Calculated properties

When trigonal HgCdSTe (P3m1) is calculated with PBEsol+D3, the volume per atom is 29 Å³/atom. When tetragonal Ti2SrBaO6 (P4/mmm) ([001] axis strained uniaxially by -0.8%) is calculated with DFT (PBE), the calculated band gap is 1.8 eV. Measurements on Ba0.5Sr0.5TiO3 (alloy, Pm-3m) find an optical gap of 3.96 eV (film). When monoclinic Hg3S2Se (Cm) is calculated with Stillinger-Weber (force field), the lowest optical phonon frequency at Γ (imaginary shown as negative) is 47.92 cm^-1. We ran DFT-LDA on trigonal SnGe3 (P3m1) ([0001] axis strained uniaxially by +0.5%) and found that its lattice constant a is 4.094 angstrom, its c is 13.78 angstrom, its mass per unit volume is 5.589 g/cm³, its average nearest-neighbor distance ⟨dNN⟩ is 2.506 angstrom, its minimum first-shell distance around Ge is 2.445 angstrom and its maximum first-shell bond length around germanium is 2.630 angstrom. When MgHgSeTe (Pmm2) is calculated with PBE0, the calculated direct band gap is 1.742 eV. We ran GW (G₀W₀@PBE) on TlGeI3 (R3m) (+1.6% uniaxial strain along [0001], other dimensions held) and found that its calculated band gap is 1.6 eV. When Li2TaNbO6 (R-3) is calculated with vdW-DF, the volume per atom is 11 Å³/atom. When a sheet of HfS2 (+3% biaxial strain in its plane) is calculated with HSE06@PBE, the calculated direct band gap is 3.243 eV. When Cd2SeTe (R3m) (-3% biaxial strain in the (0001) plane) is calculated with DFT (PBE) (remark: doubtful: the gap is so narrow that the bands may be crossed or inverted), the calculated direct band gap is 0.138 eV. We ran r²SCAN+D3(BJ)-ATM on SnCs2I6 double perovskite (+0.5% (110) biaxial strain) and found that its strain energy Es is 0.170 meV per atom and its mean in-plane stress (negative in compression) is 0.125 GPa. We ran DFT (PBE) on trigonal AlScP2 (P3m1) (lattice parameters set to GaAlP2 values) and found that its calculated direct band gap is 1.744 eV. When trigonal ZnHgCdS3 (P3m1) is calculated with Stillinger-Weber (force field), the lowest optical phonon frequency at Γ (imaginary shown as negative) is 56.36 cm^-1. We ran MACE-MPA-0+D3(BJ) (machine-learned potential) on rhombohedral AgKBrI (R3m) (P = 0.5 GPa) and found that its volume per atom is 31 Å³/atom. When hexagonal CoSe (P6_3/mmc) (lattice parameters set to CrSe values) is calculated with DFT (PBE), the DOS within ~0.2 eV of EF is 0.969 states/eV per atom, the average Fermi velocity is 2.633 10⁵ m/s, the spin polarisation of the electronic states near the Fermi level is -17.20 % and the maximum local spin moment is 1.527 μB. We ran revPBE on orthorhombic AgW3 (Cmmm) and found that its DOS within ~0.2 eV of EF is 0.608 states/eV per atom and its average Fermi velocity is 5.383 10⁵ m/s. We ran DFT-LDA on CsPbClBr2 (P4/mmm) (-3% uniaxial strain along [100]) and found that its calculated direct band gap is 0.918 eV. Measurements on unstrained CsPbClBr2 (alloy, Pnma) find a band gap of 2.59 eV. When rhombohedral AgHfTeSe (R3m) (P = 8 GPa) is calculated with LAK, the DOS within ~0.2 eV of EF is 0.472 states/eV per atom and the average Fermi velocity is 4.973 10⁵ m/s. When hexagonal Al9MnMg3Si5 (P-62m) is calculated with DFT (PBE), the net magnetization is 0.0 μB per atom. When tetragonal MgKAs (P4/nmm) is calculated with DFT (PBE), the calculated direct band gap is 1.155 eV. When cubic CuSO4 (F-43m) is calculated with DFT (PBE), the mass per unit volume is 2.146 g/cm³, the average nearest-neighbor distance ⟨dNN⟩ is 1.559 angstrom, the lattice constant a is 7.905 angstrom and the average Cu-site bond length (4 nearest neighbors) is 1.940 angstrom. Experiment gives CuSO4 (chalcocyanite, Pnma) a density of 3.89 g/cm³ (calculated from the cell, X-ray cell). We ran DFT-LDA on hcp Ag (P6_3/mmc) (remark: without LO-TO splitting) and found that its ω_max(Γ) is 189 cm^-1. When AlB3N3As (Pmm2) is calculated with HSE06 hybrid DFT, the calculated band gap is 1.8 eV. We ran DFT (PBE) on trigonal AlGaN2 (P3m1) (+3.6% (0001) biaxial strain) and found that its strain energy Es is 36.52 meV per atom and its mean in-plane stress (negative in compression) is 13.82 GPa. We ran r2SCAN meta-GGA on tetragonal Ru5NbTa2Ti2 (P4/mmm) (remark: doubtful: it includes the strain energy of another functional's geometry) and found that its ΔEf is -0.5 eV per atom.